DFT results

DFT (LDA) predicts that NaCuS in P63/mmc has a Debye temperature ΘD from the average sound velocity of 359.1 K.

vdW-DF-cx gives B1-molybdenum mononitride in Fm-3m a volume per atom of 10.1 Å³/atom. In the lab, MoN (P63mc) shows a volume of 10.01 Å³/atom (diffraction).

DFT-PBEsol predicts that HgGaAlSeTe3 in P1 has a formation energy from the elements of -0.36 eV per atom.

BEEF-vdW predicts that Ag2InSnSb2 in R3m (under uniaxial strain of -2.25% in the [0001] direction) has a volume per atom of 27.3 Å³/atom.

SevenNet-l3i5+D3(BJ) (machine-learned potential) predicts that Ca2CdI5Br in Cm has a formation energy from the elements of -1.63 eV per atom.

MN12-L gives LaTeF in P-6m2 a hole conductivity effective mass (directional harmonic mean) of 0.428 m_0.

optPBE-vdW predicts that HfRhPdAg in Pmmm has a volume per atom of 16.5 Å³/atom.

rVV10 gives La2SeF2Cl2 in R-3m a CBM effective mass of 0.88 m_0.